First-principles data

Crystal & Space group & Functional & Result & observed \\
\hline
TiIrSn & F-43m & r²SCAN & maximum magnetic moment on an individual atom 0.60 Bohr magnetons; μ$_{0M}$ 0.19 T; Fermi-level spin polarization magnitude 71 % & - \\
BaNi5Si3 & Cmcm & r²SCAN & average volume per atom 14.6 Å³/atom & - \\
tetragonal Fe$_{2}$MnN & I4/mmm & r²SCAN & maximum magnetic moment on an individual atom 3.28 Bohr magnetons; μ$_{0M}$ 0.51 T; Fermi-level spin polarization magnitude 28 %; magnetic energy difference ΔE = E$_{other}$ − E$_{FM}$ (lowest-energy other order) -54 meV per magnetic atom & - \\
rhombohedral zinc telluride & R3m & GGA-PBE & average volume per atom 26.5 Å³/atom & ZnTe (F-43m): volume = 28.22 Å³/atom (diffraction) \\
CrVF4 & C2/m & r²SCAN+U & ΔE$_{f}$ -2.83 eV atom⁻¹ & - \\
trigonal CHBr$_{3}$ & P$\bar{3}$ & r²SCAN+rVV10 & calculated band gap 3.82 eV & - \\
monoclinic CrFeO$_{5}$P & C2/c & r²SCAN+U & magnetic moment per atom 0.00 Bohr magnetons per atom & - \\
NaMoOCl5 & P1 & r²SCAN+rVV10 & magnetic moment per atom 0.00 Bohr magnetons per atom & - \\
hexagonal Sb$_{5}$U$_{3}$V & P6$_{3}$/mcm & GGA-PBE & magnetic moment per atom 1.00 Bohr magnetons per atom & - \\
orthorhombic AsLi$_{2}$NaO$_{4}$ & Pmn2$_{1}$ & DD-r²SCANH with spin-orbit coupling & calculated band gap 8.59 eV & - \\
monoclinic Co$_{4}$NaO$_{5}$ & Pm & r²SCAN+U & average volume per atom 9.5 Å³/atom & - \\
tetragonal Eu$_{2}$O$_{2}$Te & I4/mmm & GGA-PBEsol & f → unoccupied band transition energy within Hubbard-I 8.1 eV & - \\